double perovskite Ba2MgMoO6, calcium replacing magnesium (Ca(Mg)), site fraction 1/4 / BEEF-vdW / calculated widest gap near the Fermi level 2.082 eV / calculated gap between filled and empty levels 2.082 eV [experimental value: undoped Ba2MgMoO6 (Fm-3m): band gap 2.7 eV (powder, diffuse reflectance)]
MgCd2HgTe4 (space group Amm2, orthorhombic) / HSE06 / calculated widest gap near the Fermi level 1.192 eV / calculated gap between filled and empty levels 1.192 eV
LiLa2FeO6 (space group R-3, rhombohedral), strontium replacing lanthanum (Sr(La)), site fraction 1/8 / HSE06 (remark: not the ground state) / calculated widest gap near the Fermi level 2.245 eV / calculated gap between filled and empty levels 0.000 eV / net spin moment of the cell 13 μB / largest spin moment on one atom 2.742 μB
CdZnI4 (space group P-4m2, tetragonal), bromine replacing iodine (Br(I)) (next to 2 Cd), site fraction 1/16 / rVV10 / calculated widest gap near the Fermi level 1.754 eV / calculated gap between filled and empty levels 1.754 eV
AgCd2InS4 (space group I-42m), Ti substituting for In, 1 in 5 / TM (remark: doubtful: the moment doesn't fit the electron count, so bands are partly filled on this k-mesh) / calculated widest gap near the Fermi level 1.033 eV / calculated gap between filled and empty levels 0.000 eV
strontium orthovanadate (space group R-3m, rhombohedral), phosphorus replacing oxygen (P(O)) (5-fold site), site fraction 1/32 / MGGAC / calculated widest gap near the Fermi level 1.313 eV / calculated gap between filled and empty levels 1.313 eV [experimental value: undoped Sr3V2O8 (R-3m): band gap 3.75 eV (powder, UV-vis diffuse reflectance)]
KNa2AcI6 (space group R3, rhombohedral), neutral antisite actinium on the sodium sublattice (Ac(Na)) (site 1 of 2), 30-atom supercell / HSE06 / calculated widest gap near the Fermi level 3.070 eV / calculated gap between filled and empty levels 1.046 eV / net spin moment of the cell 2 μB / largest spin moment on one atom 0.308 μB
MgHg2Zn2Se5 (space group I-4m2), Cu substituting for Zn, 1 in 10 / DD-r2SCANH / calculated widest gap near the Fermi level 0.765 eV / net spin moment of the cell 1 μB / largest spin moment on one atom 0.272 μB
InAlPAs (space group I2_12_12_1, orthorhombic), sulfur replacing arsenic (S(As)), site fraction 1/10 / PBEsol / calculated widest gap near the Fermi level 1.167 eV / calculated gap between filled and empty levels 0.000 eV
K5AuP2 (space group P6_3/mmc, hexagonal), cesium replacing potassium (Cs(K)) (next to 7 K and 4 P), site fraction 1/30 / r2SCAN / calculated widest gap near the Fermi level 0.812 eV / calculated gap between filled and empty levels 0.812 eV
KCuBi2S4 (space group P2_1, monoclinic), silver replacing copper (Ag(Cu)), site fraction 1/4 / HSE06 / calculated widest gap near the Fermi level 1.592 eV / calculated gap between filled and empty levels 1.592 eV
GaNbO4 (space group P2/c), Mo substituting for Nb, 1 in 8 / PBEsol / calculated widest gap near the Fermi level 2.449 eV / calculated gap between filled and empty levels 0.084 eV
Nb4Pt5Sn5 (space group P1, triclinic), zinc replacing platinum (Zn(Pt)) (7-fold site), site fraction 1/10 / vdW-DF-cx (remark: doubtful: the moment doesn't fit the electron count, so bands are partly filled on this k-mesh) / calculated widest gap near the Fermi level 0.633 eV / calculated gap between filled and empty levels 0.000 eV
Ag2Ga2SeTe3 (space group C2) / DD-r2SCANH / calculated widest gap near the Fermi level 1.276 eV / calculated gap between filled and empty levels 1.276 eV
lithium niobite (LiNbO2), manganese replacing lithium (Mn(Li)), 5.56% Mn doping / HSE06 / calculated widest gap near the Fermi level 2.119 eV / calculated gap between filled and empty levels 0.000 eV / net spin moment of the cell 4 μB / largest spin moment on one atom 4.466 μB
SrBiVO5 (space group P-1, triclinic) / PBEsol / calculated widest gap near the Fermi level 2.803 eV / calculated gap between filled and empty levels 2.803 eV
Cs2BaCd2Se4 (space group C2/m, monoclinic), antimony replacing selenium (Sb(Se)) (3-fold site), site fraction 1/12 / GW (G0W0 from r2SCAN) / calculated widest gap near the Fermi level 1.282 eV / calculated gap between filled and empty levels 1.191 eV
Ca2AgZn2P3 (space group P6_3/mmc, hexagonal) / SOGGA11-X (remark: doubtful) / calculated widest gap near the Fermi level 1.825 eV / calculated gap between filled and empty levels 1.825 eV
GaAlBAs3 (space group Cm), Sn substituting for As (site 1 of 3), 1 in 18 / HSE06 / calculated widest gap near the Fermi level 0.661 eV / calculated gap between filled and empty levels 0.000 eV
α-lithium oxide, phosphorus replacing oxygen (P(O)), site fraction 1/16 / LDA / calculated widest gap near the Fermi level 3.020 eV / calculated gap between filled and empty levels 0.000 eV [experimental value: undoped Li2O (Fm-3m): band gap 8.0 eV (single crystal)]
silica (space group C2, monoclinic), vanadium replacing silicon (site 4 of 4), 12.5% V doping / TM / calculated widest gap near the Fermi level 2.913 eV / calculated gap between filled and empty levels 0.704 eV [experimental value: undoped SiO2 (phase not stated): band gap 9.0 eV (indirect)]
MgZn6O7 (space group I-4m2, tetragonal), iron replacing zinc (Fe(Zn)) (site 3 of 3), 8.33% Fe doping / DD-RSH-CAM (remark: doubtful) / calculated widest gap near the Fermi level 1.971 eV
Ba2BiNbO6 (space group R3), neutral Ba vacancy (site 2 of 2), 30-atom cell / PBEsol / calculated widest gap near the Fermi level 2.361 eV / calculated gap between filled and empty levels 0.000 eV [experimental value: Ba2BiNbO6 (double perovskite, R-3): band gap 2.8 eV (film, 300 K, UV-vis-NIR absorption)]
Sr4PbO5 (space group I4, tetragonal) / PBEsol / calculated widest gap near the Fermi level 2.643 eV / calculated gap between filled and empty levels 2.643 eV